DFT results

Zn3In2O6 in R3m
functional: HSE06
calculated min. direct gap: 2.279 eV
lab value: Zn3In2O6 (lamellar, wurtzite-type ZnO slabs interspersed with InO3 lamella, R-3m): band gap = 2.6 eV

orthorhombic GeTiO₄ in C222₁
functional: HSE06
calculated bandgap energy: 6.14 eV

cubic Ru₂CuAl in Fm3̄m
functional: r2SCAN
remark: without LO-TO splitting
highest optical phonon frequency at Γ: 337 1/cm

CaCdOTe in P63mc
functional: PBEsol
remark: without LO-TO splitting
highest optical phonon frequency at Γ: 510 1/cm

tetragonal YAuZnAl₂ in I4mm
functional: PBEsol
bulk modulus: 100 GPa

AuGaTe2 in I-42d, +3.6% uniaxial strain along [110]
functional: MACE-MPA-0 (machine-learned potential)
minimum optical phonon frequency ω_min at the Γ point (imaginary modes negative): 22.61 1/cm

tetragonal Zr₂PdCu in P4/mmm
functional: PBEsol
bulk modulus: 142 GPa

CdHg3H4Br4 in P1
functional: DD-r²SCANH
calculated bandgap energy: 3.78 eV

rhombohedral B₅N₂As₂Sb in R3m
functional: PBEsol
volume: 11.3 A^3/atom

AgZnVO4 in I-4, +0.8% biaxial strain in the (100) plane
functional: HISS
calculated bandgap energy: 4.82 eV

BaAg2S2 in I41/amd
functional: HSE06
volume: 27.2 A^3/atom
lab value: BaAg2S2 (P-3m1): volume = 23.97 Å³/atom (diffraction)

tetragonal PdNiSn₄ in P4/mmm
functional: r2SCAN
volume: 21.4 A^3/atom

tetragonal YZrBi in I4/mmm, in the ScZrBi lattice
functional: r2SCAN
density of electronic states g(E) within roughly 0.2 eV on either side of the Fermi level: 0.857 states/eV per atom

monoclinic calcium orthovanadate (Ca₃V₂O₈) in C2/m
functional: HSE06
calculated min. direct gap: 5.254 eV
lab value: Ca3V2O8 (R3c): optical gap = 3.5 eV (fundamental absorption boundary, optical absorption)

orthorhombic TaVMn in Imma
functional: r2SCAN
volume: 13.9 A^3/atom

cubic perovskite barium zirconate, +2% [001] uniaxial strain
functional: rigid-ion Morse (force field)
volume: 15.0 A^3/atom
lab value: unstrained BaZrO3 (Pm-3m): volume = 14.73 Å³/atom (diffraction)

rhombohedral Al₅N₂P₃ in R3m, uniaxial [112̄0] strain of -2.4%, laterally clamped
functional: r2SCAN
mean nearest-neighbour distance: 2.070 Å
minimum distance from N to its nearest neighbors: 1.888 Å
longest N–neighbour distance in the first coordination sphere: 2.132 Å

tetragonal Y₃Rh₂Ag in P4/mmm
functional: r2SCAN
minimum optical phonon frequency ω_min at the Γ point (imaginary modes negative): 57.57 1/cm

monoclinic VTaGe₄ in C2/m
functional: PBEsol
bulk modulus: 155 GPa

rhombohedral ordered In₀.₅Al₀.₅Sb in R3m, biaxially strained by +1.5% in the (0001) plane
functional: HSE06
calculated min. direct gap: 0.965 eV

Fr2Mn2BrCl5 in Amm2, +0.8% uniaxial strain along [100]
functional: r2SCAN
remark: not the ground state
volume: 30.9 A^3/atom

orthorhombic ScZr₄Tl in Cmmm
functional: r2SCAN
minimum optical phonon frequency ω_min at the Γ point (imaginary modes negative): 77.50 1/cm

orthorhombic Na₄AgI₅ in Immm
functional: PBEsol+D3(BJ)
calculated min. direct gap: 2.323 eV

rhombohedral CsClF₆ in R3̄
functional: r2SCAN
calculated bandgap energy: 3.70 eV